Calculated properties

1. ordered Cd0.25Zn0.75Se0.25Te0.75 (space group Amm2): PET-MAD-S 1.6 (machine-learned potential) volume per atom 28.6 Å^3/atom
2. Sr2AuN (space group R3m): PET-MAD-S 1.6 (machine-learned potential) volume per atom 24.1 Å^3/atom; vs expt.: Sr2AuN (Cmcm): volume 23.61 Å³/atom (diffraction)
3. BaMnSb (space group P4/nmm): DFT-PBEsol (remark: not the ground state) volume per atom 28.2 Å^3/atom
4. BeAg2SnSe4 (space group I-42m): DFT-r2SCAN volume per atom 24.5 Å^3/atom
5. CaNi3Al2 (space group P6/mmm): DFT-PBEsol volume per atom 14.7 Å^3/atom
6. SrMo2Si2C (space group P4/mmm): DFT-HSE06 volume per atom 16.3 Å^3/atom
7. PbTe (space group P63/mmc): r²SCAN-L volume per atom 35.6 Å^3/atom; vs expt.: PbTe (Fm-3m): volume 33.61 Å³/atom (298 K, diffraction)
8. V3Mo3Al2C4 (space group P3m1): PET-MAD-S 1.6 (machine-learned potential) volume per atom 11.7 Å^3/atom